{"compound": "N2 Ra1 Ti1", "space_group": "P4/nmm, No. 129", "system": "temperature: 300", "method": "Boltzmann equation in PBEsol", "average phonon thermal conductivity at 300 K from Boltzmann transport with the PBEsol functional [W/(m·K)]": 7.19}
{"compound": "Ag1 S2 Y1", "space_group": "I41md, No. 109", "method": "a calculation of effective masses (r2SCAN on HSE06's structure, without spin-orbit coupling)", "r²SCAN mean hole effective mass m_h* [m_e]": 0.63, "electron effective mass for density of states calculations [m_e]": 0.29, "electron effective mass in the lightest direction [m_e]": 0.23, "electron effective mass in the heaviest direction [m_e]": 0.34, "splitting between the lowest and next conduction bands at the conduction band minimum [eV]": 0.37, "hole density-of-states effective mass [m_e]": 2.02}
{"compound": "Na2 O20 P1 Si2 Sr2 Ti4 V1", "space_group": "C2, No. 5", "method": "r2SCAN", "G [GPa]": 50}
{"compound": "Ba2 Bi3 K3", "space_group": "Fmmm, No. 69", "method": "r2SCAN+rVV10", "density [g cm⁻³]": 4.93, "atomisation energy per atom [eV/atom]": 2.63}
{"compound": "O6 Pb2 Te1 Zn1", "space_group": "Fm-3m, No. 225", "method": "r2SCAN", "calculated E_gap [eV]": 2.03}
{"compound": "RbSCN", "space_group": "Pbcm", "method": "HSE06", "calculated E_gap [eV]": 5.35}
{"compound": "Na2CaGeO4", "space_group": "P213", "method": "r2SCAN", "remark": "without LO-TO splitting", "highest phonon wavenumber at q = 0 (without LO–TO splitting) [cm⁻¹]": 843}
{"compound": "K2SeS2", "space_group": "Cmc21", "method": "an optimally tuned hybrid with spin-orbit coupling", "calculated E_gap [eV]": 2.81}
{"compound": "Cs2 Hg1 O2", "space_group": "I4/mmm, No. 139", "system": "carriers: electrons", "method": "a thermal average over PBEsol's bands (fitted to HSE06's, with spin-orbit coupling)", "n-type conductivity effective mass from HSE06 bands [m_e]": 1.019}
{"compound": "In2 Li1 Na1", "space_group": "P4/mmm, No. 123", "method": "r2SCAN+rVV10", "solar absorptivity of a planar surface [%]": 15, "Q_LSP (−ε′/ε″) at 532 nm": 4.14, "reflectance at 532 nm [%]": 66, "light transmittance τ_v of a layer of thickness 10 nm under daylight illumination [%]": 51, "difference in %R between polarizations (λ = 532 nm) [points]": 81, "intermediate-to-maximum principal plasma frequency ratio": 1}
{"compound": "Cu1 Li1 Pd2", "space_group": "P4/mmm, No. 123", "method": "PBEsol", "electrical resistivity at 300 K [micro-ohm cm]": 5.8}
{"compound": "Ba2 Cs1 H2 I3", "space_group": "P4mm, No. 99", "method": "r2SCAN", "volume [Å^3/atom]": 35.9}
{"compound": "Na1 O5 P1 Ti1", "space_group": "Cc, No. 9", "method": "r2SCAN", "net magnetic moment μ [μB per atom]": 0.00}
{"compound": "Ag2 Lu1 Y1", "space_group": "Fm-3m, No. 225", "method": "PBEsol with the coupling to phonons", "γ [mJ/(mol K²)]": 6.66}
{"compound": "lanthanum diselenide", "space_group": "P21/c, No. 14", "method": "r2SCAN+rVV10", "density [g cm⁻³]": 6.33, "energy relative to competing phases [meV/atom]": -11, "atomisation energy per atom [eV/atom]": 5.25}
{"compound": "Cl1 Li3 Mo3 Na4 O12", "space_group": "P-43n, No. 218", "method": "r2SCAN", "remark": "without LO-TO splitting", "highest phonon wavenumber at q = 0 (without LO–TO splitting) [cm⁻¹]": 924}
{"compound": "lithium aluminum hydride", "space_group": "I-4, No. 82", "method": "r2SCAN", "remark": "without LO-TO splitting", "highest phonon wavenumber at q = 0 (without LO–TO splitting) [cm⁻¹]": 1898, "observed": "LiAlH4 (P21/c): highest zone-centre phonon = 1837 cm⁻¹ (Raman)"}
{"compound": "Hg8 K1 Ni1", "space_group": "Fm-3m, No. 225", "method": "r2SCAN", "volume [Å^3/atom]": 27.5}
{"compound": "calcium hexafluorosilicate", "space_group": "Fm-3m, No. 225", "method": "HSE06", "calculated minimum vertical gap between the valence and conduction bands [eV]": 9.72}
{"compound": "AgHgGaSe3", "space_group": "C2", "method": "r2SCAN+rVV10", "CBM effective mass [m_e]": 0.17}
{"compound": "Br2 Ge3 I2 Te1", "space_group": "Cm, No. 8", "method": "r2SCAN+rVV10", "volume [Å^3/atom]": 31.2}
{"compound": "lead iodide", "space_group": "P42/nmc, No. 137", "method": "DD-r2SCANH with spin-orbit coupling", "calculated E_gap [eV]": 2.12, "observed": "PbI2 (P-3m1): band gap = 2.4 eV"}
{"compound": "Sc3Sb", "space_group": "Pm-3m", "method": "PBEsol", "volume [Å^3/atom]": 21.8}
{"compound": "LiCo2P2", "space_group": "I4/mmm", "method": "r2SCAN", "density [g cm⁻³]": 5.06, "atomisation energy per atom [eV/atom]": 4.18, "density of states at the Fermi level [per eV per atom]": 0.429}